Zr21Si6C6N22 (P-3m1) was studied in r2SCAN, where its cell volume per atom equals 11.7 Å³ per atom.
Within r2SCAN, HgZnGa3As3Se2 (P1) is found to have a cell volume per atom of 23.9 Å³ per atom.
Within r2SCAN+rVV10, Cs2WO4 (Pnma) is found to have a cell volume per atom of 22.6 Å³ per atom.
Li3Ta8Ir8Al3Sn3Ge2 (R3m) was studied in r2SCAN, where its cell volume per atom equals 17.0 Å³ per atom.
ZrRh3Ge2 (P63/mmc) was studied in r2SCAN, where its cell volume per atom equals 15.3 Å³ per atom.
kuramite Cu3SnS4 was studied in r2SCAN, where its cell volume per atom equals 19.2 Å³ per atom.
Ni12O13 (C2/m) was studied in r2SCAN+U+rVV10, where its cell volume per atom equals 9.2 Å³ per atom.
Within HSE06+D3, Cs2MgGeSe4 (I-42m) is found to have a cell volume per atom of 29.9 Å³ per atom.
Ag15Pt2Ir15S32 (P2/m) was studied in r2SCAN, where its cell volume per atom equals 19.5 Å³ per atom.
In the lab, CsSi (P-43n) shows a volume of 38.53 Å³/atom (293 K, diffraction). Within r2SCAN+rVV10, CsSi (P42/nmc) is found to have a cell volume per atom of 38.0 Å³ per atom.
TlCa7YCu7F32 (P2) was studied in r2SCAN+U, where its cell volume per atom equals 13.7 Å³ per atom.
Within r2SCAN, Ti3Ir2O10 (Pmma) is found to have a cell volume per atom of 10.5 Å³ per atom.
Ca5Sn2Te8 (Immm) was studied in r2SCAN, where its cell volume per atom equals 34.3 Å³ per atom.
Within r2SCAN, HfGe (P213) is found to have a cell volume per atom of 18.9 Å³ per atom.
Within r2SCAN, NaRhO3 (R-3) is found to have a cell volume per atom of 12.2 Å³ per atom.
Cd30SnSe21S11 (Cm) was studied in r2SCAN, where its cell volume per atom equals 27.7 Å³ per atom.
BiRh2Te3 (Pc) was studied in PBEsol, where its cell volume per atom equals 22.5 Å³ per atom.
As measured, ScAlO3 (Pnma) has a volume of 9.30 Å³/atom (293 K, diffraction). Within r2SCAN+rVV10, orthorhombic perovskite ScAlO3 is found to have a cell volume per atom of 9.2 Å³ per atom.
Within r2SCAN, H7Si14C14O3 (R-3) is found to have a cell volume per atom of 10.2 Å³ per atom.
ZrTiO4 (C2/c) was studied in r2SCAN, where its cell volume per atom equals 10.6 Å³ per atom.
Within r2SCAN, Ni14Pd2B (I4/mmm) is found to have a cell volume per atom of 11.0 Å³ per atom.
In experiments on PbO2 (P42/mnm), the volume is 13.87 Å³/atom (diffraction). Within r2SCAN, pyrite-type PbO2 (Pa-3) is found to have a cell volume per atom of 12.9 Å³ per atom.
Experimentally, BaSe3 (P-421m) has a volume of 28.15 Å³/atom (diffraction). Within r2SCAN, BaSe3 (P-421m) is found to have a cell volume per atom of 29.0 Å³ per atom.
Cs9Ag3Sb2I6 (R-3m) was studied in r2SCAN+rVV10, where its cell volume per atom equals 43.2 Å³ per atom.
La2Ta2O7Cl2 (C2/m) was studied in r2SCAN, where its cell volume per atom equals 16.3 Å³ per atom.
Ge15Se2 (P-3m1) was studied in r2SCAN+rVV10, where its cell volume per atom equals 23.1 Å³ per atom.
Measurements on Na2V(PO4)2 (P21/c) find a volume of 12.26 Å³/atom (diffraction). Within r2SCAN+U, Na2V(PO4)2 (P-3) is found to have a cell volume per atom of 12.7 Å³ per atom.
When Ti7Cl16 (Pnnm) is measured, the volume is 21.57 Å³/atom (diffraction). Ti7Cl16 (P21/c) was studied in r2SCAN+U, where its cell volume per atom equals 24.3 Å³ per atom.
Sr5Pt2CuAgSb4Cl2 (P2/m) was studied in r2SCAN+rVV10, where its cell volume per atom equals 27.1 Å³ per atom.
YMg2TaO6 (Pc) was studied in r2SCAN, where its cell volume per atom equals 11.2 Å³ per atom.
KNaAl2Te2S2 (P-1) was studied in r2SCAN+rVV10, where its cell volume per atom equals 28.9 Å³ per atom.
Ga2GeSe4 (P21) was studied in r2SCAN+rVV10, where its cell volume per atom equals 25.9 Å³ per atom.